BiSbTe3, atomically thin sheet by HSE06@PBE → calculated bandgap 1.19 eV
tetragonal Sr2RuNbO6 in P4/mmm, No. 123, +0.8% biaxial strain in the (110) plane by PBE → V/N 13.1 Å³/atom
monoclinic HfO2, +0.8% uniaxial strain along [010] by PBE → lattice constant a 5.145 Å, length of lattice vector b 5.253 Å, unit-cell parameter c 5.334 Å, crystallographic density D_x 9.834 g/cm3, mean nearest-neighbor separation 2.092 Å, shortest Hf–X distance (X in the first shell) 2.058 Å; vs experiment: HfO2 (P21/c): a = 5.116, b = 5.172, c = 5.295 Å (on the paper's own axes); unstrained HfO2 (monoclinic, P21/c): density 10.3 g/cm³ (powder)
orthorhombic PbPt3S4 in Pmmm, No. 47 by PET-OMAD-S (machine-learned potential) → V/N 21.0 Å³/atom
tetragonal Sn2HfZrO6 in P4/mmm, No. 123, on the lattice of Pb2HfZrO6 by r²SCAN (remark: doubtful) → CBM effective mass 0.27 m0
anti-K2NiF4-type Ca4Sb2O, +1.6% biaxial strain in the (001) plane, other dimensions held by PBEsol → mean nearest-neighbor separation 2.676 Å, shortest Sb–X distance (X in the first shell) 3.178 Å, longest Sb bond length in the first coordination shell 3.364 Å
hexagonal MoReTe4 in P-6m2, No. 187, at 2 GPa by rVV10 → V/N 25.6 Å³/atom
cubic Co2SiO4 in Fd-3m, No. 227, -1% uniaxial strain along [001] by rigid-ion Morse (force field) → V/N 9.7 Å³/atom; vs experiment: unstrained Co2SiO4 (Pnma): volume 10.57 Å³/atom (diffraction)